Calculated properties

Task: estimate the PET-MAD-S 1.6 (machine-learned potential) result for δ-MoN [P63mc] (+2.4% biaxial strain in the (0001) plane).
Answer: atomic volume 10.4 Å3/atom
Measurements on unstrained MoN (P63mc) find a volume of 10.01 Å³/atom (diffraction).

Task: estimate the PBE result for AsLiO<sub>4</sub>Zn [I-4].
Answer: atomic volume 13.5 Å3/atom

Task: estimate the SCAN result for Ir<sub>3</sub>O<sub>8</sub>Ru [R-3] (-2.4% equibiaxial strain in (0001), other strain components zero).
Answer: theoretical bandgap energy 0.00 eV

Task: estimate the PBEsol result for Al<sub>3</sub>GaTe<sub>4</sub> [I422] (at 1.5 GPa).
Answer: atomic volume 25.1 Å3/atom

Task: estimate the PBE result for Fe<sub>3</sub>Y [R-3m].
Answer: atomic volume 15.1 Å3/atom

Task: estimate the LDA result for AlInSb<sub>2</sub> [P-4m2].
Answer: lowest zone-center optical phonon frequency (negative if imaginary) 50.09 cm^-1

Task: estimate the PET-MAD-S 1.6 (machine-learned potential) result for Ag<sub>3</sub>Bi<sub>2</sub>PSe<sub>6</sub> [P-3m1] (remark: without LO-TO splitting).
Answer: highest Γ-point phonon frequency 252 cm^-1

Task: estimate the PBEsol result for CuRu<sub>3</sub> [R-3m] (constrained to the CuAl<sub>3</sub> lattice).
Answer: average nearest-neighbor distance 2.689 Å and average Ru-site bond length (12 nearest neighbors) 2.751 Å

Q: What does PBEsol give for CuInO [Cmme]?
A: The atomic volume is 17.0 Å3/atom.

Task: estimate the rev-vdW-DF2 result for BiCa<sub>2</sub>O<sub>6</sub>Ta [Pmm2].
Answer: theoretical minimum vertical band gap 2.034 eV

Q: What does PBE give for PtPb2 [I4/mcm]?
A: The bulk modulus B is 74 GPa.

Task: estimate the SevenNet-l3i5 (machine-learned potential) result for CHf<sub>4</sub>N<sub>3</sub> [Pmmm] (uniaxial [001] strain of +2.4%).
Answer: atomic volume 12.0 Å3/atom

Q: What does PBE give for Be<sub>2</sub>ClN<sub>2</sub>Y [P-6m2] (biaxially strained by -0.8% in the (0001) plane) (remark: doubtful)?
A: The effective mass of electrons is 1.06 mₑ.

Q: What does SCAN give for Ag<sub>2</sub>AsLi<sub>2</sub>Sb<sub>3</sub>Sn<sub>2</sub> [Fmm2] (biaxially strained by -2.4% in the (100) plane) (remark: doubtful)?
A: The electronic DOS in a window of about ±0.2 eV centered on the Fermi energy is 0.159 states/eV per atom.

Q: What does PW91 give for Mn3Ga [Pm-3n] (remark: not the ground state; doubtful: it includes the strain energy of another functional's geometry)?
A: The heat of formation is 0.02 eV atom⁻¹.

Task: estimate the PBEsol result for GaInLu<sub>2</sub>O<sub>6</sub> [P-3m1] (constrained to the Sc<sub>2</sub>InGaO<sub>6</sub> lattice).
Answer: harmonic mean of the directional hole effective masses 0.688 mₑ

Task: estimate the r2SCAN result for a sheet of TiWS2Se2 (remark: doubtful).
Answer: D(E<sub>F</sub>) 0.418 states/eV per atom

Q: What does r2SCAN give for Cd<sub>3</sub>Mg<sub>4</sub>O<sub>7</sub> [Imm2] (uniaxial [010] strain of +1%)?
A: The d<sub>max</sub> from Cd to its first coordination shell is 2.222 Å and the average lateral strain is -0.369 %.

Task: estimate the PBEsol result for FeMn<sub>2</sub>Ni [P4mm] (remark: doubtful).
Answer: atomic volume 10.5 Å3/atom

Task: estimate the PBE result for ReTcB4 [C2/m] (+0.75% biaxial strain in the (001) plane).
Answer: electronic DOS in a window of about ±0.4 eV centered on the Fermi energy 0.222 states/eV per atom

Q: What does PBEsol give for SiGe5N8 [Pm] (-1% biaxial strain in the (010) plane)?
A: The theoretical minimum vertical band gap is 2.705 eV.

Task: estimate the LDA result for C<sub>4</sub>NbTi<sub>3</sub> [Pmmm] (biaxially strained by -2.4% in the (001) plane) (remark: doubtful: the k-mesh, or the interpolation on it, may be too coarse).
Answer: electronic DOS in a window of about ±0.2 eV centered on the Fermi energy 0.248 states/eV per atom

Task: estimate the rSCAN result for hexagonal YAlO3 [P63/mmc].
Answer: theoretical bandgap energy 4.28 eV

Task: estimate the LDA result for Ag<sub>3</sub>NaO<sub>2</sub> [R-3m] (at 7.5 GPa).
Answer: theoretical minimum vertical band gap 1.402 eV

Task: estimate the Stillinger-Weber (force field) result for CdSSeZn [P3m1] (uniaxial [0001] strain of +3.6%) (remark: without LO-TO splitting).
Answer: highest Γ-point phonon frequency 420 cm^-1

Task: estimate the PBE result for N<sub>6</sub>NbZr<sub>5</sub> [C2/m].
Answer: average Nb-site bond length (6 nearest neighbors) 2.284 Å

Task: estimate the PBEsol result for TaCoCu [Cmcm].
Answer: electronic DOS in a window of about ±0.4 eV centered on the Fermi energy 1.199 states/eV per atom, spin polarization P close to the Fermi level -3.28 % and largest single-site spin moment (m<sub>max</sub>) 0.713 Bohr magnetons

Q: What does PBEsol give for Hf2GeSiO8 [P3m1]?
A: The atomic volume is 23.5 Å3/atom.

Task: estimate the PBE result for PbBr2 [P42/mnm] (+1% biaxial strain in the (001) plane).
Answer: theoretical minimum vertical band gap 2.651 eV
Experimentally, unstrained PbBr2 (Pnma) has a band gap of 4.23 eV (from exciton spectrum).

Q: What does PBE+U give for AgO<sub>4</sub>VY [P4/nmm]?
A: The lattice parameter a is 3.577 Å and the lattice parameter c is 15.71 Å.

Q: What does PET-OMAD-S (machine-learned potential) give for NbP [Fm-3m]?
A: The atomic volume is 15.9 Å3/atom.

Task: estimate the AM05 result for CuAl2-type CrSb<sub>2</sub> (NM calculation) (remark: doubtful: it includes the strain energy of another functional's geometry).
Answer: E − E(FM start) 129.5 meV per Cr atom